compound & symmetry & case & theory & remark & calculated min. direct gap [eV] & measured \\
\hline
trigonal ordered CdSe$_{0.5}$Te$_{0.5}$ & P3m1 & (11$\bar{2}$0) surface, 8.9 Å film & HSE06@PBE & - & 2.226 & - \\
rock-salt ZnO & Fm-3m & (001) surface, 12.8 Å film & DFT (PBEsol) & - & 2.276 & bulk ZnO (P63mc): band gap = 3.44 eV (0 K) \\
Mo2Te3S & Cm & sheet, 2 layers & HSE06@PBE & - & 1.239 & - \\
rhombohedral ordered In$_{0.5}$Ga$_{0.5}$Sb$_{0.5}$As$_{0.5}$ & R3m & (11$\bar{2}$0) surface, 6.6 Å film & PBE+D3(BJ) & - & 0.469 & - \\
1T-SnSe2 & P-3m1 & sheet, 5 layers & HSE06@PBE & - & 1.443 & bulk SnSe2 (CdI2 type, P-3m1): smallest direct gap = 1.97 eV (single crystal, 77 K, allowed direct transitions, optical absorption edge) \\
6H-ZnS & - & (10$\bar{1}$0) surface, 4.3 Å film & revPBE+D3 & - & 0.833 & bulk ZnS (6H, P63mc): band gap = 3.84 eV \\
cubic aluminum nitride AlN & F$\bar{4}$3m & - & hybrid DFT (HSE06) & - & 5.563 & AlN (F-43m): smallest direct gap = 5.93 eV (film, spectroscopic ellipsometry) \\
tetragonal hafnium oxide HfO$_2$ & P4$_2$/nmc & - & DFT (LDA) & - & 4.548 & HfO2 (phase not stated): smallest direct gap = 5.9 eV \\
orthorhombic BaBiO$_2$Cl & Cmcm & - & DFT (PBE) & - & 3.398 & band gap = 3.71 eV (powder, UV-vis diffuse reflectance) \\
rhombohedral Al$_4$C$_3$ & - & - & DFT (r2SCAN) & - & 2.386 & - \\
stishovite (SiO2) & P42/mnm & (101) surface, 6.8 Å film & HSE06@PBE & - & 6.371 & bulk SiO2 (P42/mnm): optical gap = 8.75 eV (single crystal, 290 K, optical absorption threshold) \\
trigonal tin silicide SnSi$_5$ & P3m1 & (11$\bar{2}$0) surface, 7.9 Å film, hydrogen-capped & SCAN & - & 1.422 & - \\
trigonal ordered In$_{0.5}$Al$_{0.5}$N & P3m1 & (11$\bar{2}$0) surface, 9.9 Å film & PBE+D3(BJ) & - & 1.044 & In0.5Al0.5N (alloy, wurtzite, P63mc): optical gap = 2.56 eV (film, sputtered on sapphire, degenerate n-type 10^20-10^21 cm-3, Burstein-Moss shifted) \\
orthorhombic SnGePCl & Pmn2$_1$ & freestanding sheet, 2 layers & HSE06@PBE & - & 1.727 & - \\
cubic SrF2 & Fm-3m & - & DFT (LDA) & - & 6.658 & - \\
β-Si$_3$N$_4$ & - & - & hybrid DFT (HSE06) & - & 5.891 & Si3N4 (γ, spinel, Fd-3m): band gap = 5.05 eV \\
orthorhombic ordered Ga$_{0.4}$Al$_{0.6}$P$_{0.6}$As$_{0.4}$ & Imm2 & (100) surface, 7.9 Å film & DFT (LDA) & - & 1.271 & - \\
orthorhombic ordered CuGa$_{0.5}$Al$_{0.5}$O$_2$ & Pnnm & - & HSEsol & - & 3.071 & - \\
trigonal Al$_3$PAs$_2$ & P3m1 & - & DFT (PBE) & - & 1.999 & - \\
monoclinic sodium bismuth oxide NaBiO$_2$ & P2$_1$/m & - & HSEsol & - & 2.777 & - \\
CdAs2O6 & P-31m & (11-20) surface, 9.8 Å film & HSE06@PBE & - & 3.150 & - \\
rhombohedral bismuth telluride Bi$_2$Te$_3$ & R$\bar{3}$m & freestanding sheet, 2 layers & HSE06@PBE & - & 0.860 & bulk Bi2Te3 (R-3m): smallest direct gap = 0.18 eV \\
monoclinic BaPI & Cc & - & DFT (PBE) & - & 0.329 & - \\
magnesium zinc oxide Mg$_2$ZnO$_3$ & - & film, in (001) orientation,, about 9 Å thick ({110} on the underlying cubic axes), with Cd for the outermost Mg & hybrid DFT (HSE06) & - & 1.454 & - \\
monoclinic Ga$_2$AlP$_2$As & Cm & (010) surface, 3.9 Å film & PBE0@PBE & - & 3.470 & - \\
SnPS3 & R-3 & - & SCAN & - & 1.863 & - \\
Mg4ZnO5 & C2/m & (100) surface, 8.6 Å film & DFT (LDA) & doubtful: the gap is so narrow that the bands may be crossed or inverted & 0.033 & - \\
monoclinic GeSi$_2$N$_4$ & P2$_1$/m & (010) surface, 5.9 Å film & hybrid DFT (HSE06) & - & 2.845 & - \\
alpha-GeSe & Pnma & freestanding sheet, 3 layers & rev-vdW-DF2 & - & 0.924 & GeSe (Pnma): smallest direct gap = 1.52 eV (nanostructure, 4 layers, diffuse reflectance) \\
beta-Ge3N4 & P63/m & (0001) surface, 6.2 Å film & HSE06@PBE & - & 2.191 & - \\
tetragonal MgZn$_2$S$_2$Se & I$\bar{4}$m2 & (100) surface, 8.0 Å film & HSE06@PBE & - & 3.309 & - \\
monoclinic barium lanthanum niobium oxide Ba$_2$LaNbO$_6$ & C2/m & (010) surface, 12.3 Å film & AM05 & - & 3.026 & - \\